B6 Co1 Fe5 (space group No. 38), +1.2% biaxial strain parallel to (100)
functional: PBE
lattice parameter a: 8.800 Å
b-axis length: 2.921 Å
length of lattice vector c: 7.523 Å
ρ: 6.922 g/cm^3
average distance from each atom to its closest neighbor: 1.967 Å
shortest Fe–neighbor distance in the first coordination shell: 2.121 Å

Na2La2Ti3O10 (space group I4/mmm), at 2 GPa
functional: PBEsol
lattice parameter a: 3.815 Å
length of lattice vector c: 28.27 Å
ρ: 5.064 g/cm^3
average distance from each atom to its closest neighbor: 1.991 Å
shortest O–neighbor distance in the first coordination shell: 1.737 Å
first-shell O bond distance (max.): 1.952 Å
experiment: Na2La2Ti3O10 (I4/mmm) at ambient pressure: a = 3.836, c = 28.538 Å (powder XRD)

copper monoiodide-V, -2% [110] uniaxial strain
functional: PBE+D3(BJ)
lattice parameter a: 4.034 Å
length of lattice vector c: 6.261 Å
ρ: 6.212 g/cm^3
average distance from each atom to its closest neighbor: 2.660 Å
shortest I–neighbor distance in the first coordination shell: 2.660 Å
first-shell I bond distance (max.): 2.660 Å
experiment: unstrained CuI (F-43m): density = 5.65 g/cm³ (298 K)

ErCrPb (space group P-62m)
functional: PBE
lattice parameter a: 8.024 Å
length of lattice vector c: 3.755 Å

Ti2NbN3 (space group Immm), +0.75% uniaxial strain along [100]
functional: PBE
lattice parameter a: 3.063 Å
b-axis length: 4.308 Å
length of lattice vector c: 9.130 Å
ρ: 6.358 g/cm^3
average distance from each atom to its closest neighbor: 2.132 Å
shortest Ti–neighbor distance in the first coordination shell: 2.122 Å

θ-tantalum(III) nitride (space group No. 187), +1.2% biaxial strain parallel to (0001)
functional: PBEsol
lattice parameter a: 2.959 Å
length of lattice vector c: 2.858 Å
ρ: 14.94 g/cm^3
average distance from each atom to its closest neighbor: 2.227 Å
shortest Ta–neighbor distance in the first coordination shell: 2.227 Å
first-shell Ta bond distance (max.): 2.227 Å
experiment: TaN (WC type, P-6m2): a = 2.933, c = 2.864 Å (formed under pressure); unstrained TaN (phase not stated): density = 13.8 g/cm³ (given as specific gravity)

Ir2 P3 Ru1 Sc3 (space group No. 38)
functional: PBEsol
lattice parameter a: 3.795 Å
b-axis length: 11.00 Å
length of lattice vector c: 6.355 Å
ρ: 8.932 g/cm^3
average distance from each atom to its closest neighbor: 2.505 Å
shortest P–neighbor distance in the first coordination shell: 2.414 Å

Ag1 Ga1 O4 Zn2 (space group No. 10), +1.2% [001] uniaxial strain
functional: PBEsol
lattice parameter a: 5.405 Å
b-axis length: 2.956 Å
length of lattice vector c: 6.319 Å
ρ: 6.857 g/cm^3
average distance from each atom to its closest neighbor: 2.009 Å
shortest Ga–neighbor distance in the first coordination shell: 1.976 Å

Pb2ZnF6 (space group I4/mmm)
functional: rVV10
lattice parameter a: 4.022 Å
length of lattice vector c: 15.81 Å
ρ: 7.709 g/cm^3
average distance from each atom to its closest neighbor: 2.239 Å
shortest Zn–neighbor distance in the first coordination shell: 2.011 Å
first-shell Zn bond distance (max.): 2.029 Å

As1 Ga3 P1 Sb1 (space group No. 156)
functional: PBE
lattice parameter a: 4.123 Å
length of lattice vector c: 10.11 Å
ρ: 4.872 g/cm^3
average distance from each atom to its closest neighbor: 2.470 Å

CO2 (space group P6222)
functional: PBEsol
lattice parameter a: 4.258 Å
length of lattice vector c: 4.640 Å
ρ: 3.009 g/cm^3
average distance from each atom to its closest neighbor: 1.389 Å
smallest separation between any carbon atom and another atom: 1.389 Å
experiment: CO2 (solid, Pa-3): density = 1530 kg/m³, or 1.53 g/cm³ (194 K)

C1 Ge1 Sn1 Ta1 (space group No. 156)
functional: PBEsol
lattice parameter a: 3.273 Å
length of lattice vector c: 15.87 Å
ρ: 8.668 g/cm^3
average distance from each atom to its closest neighbor: 2.316 Å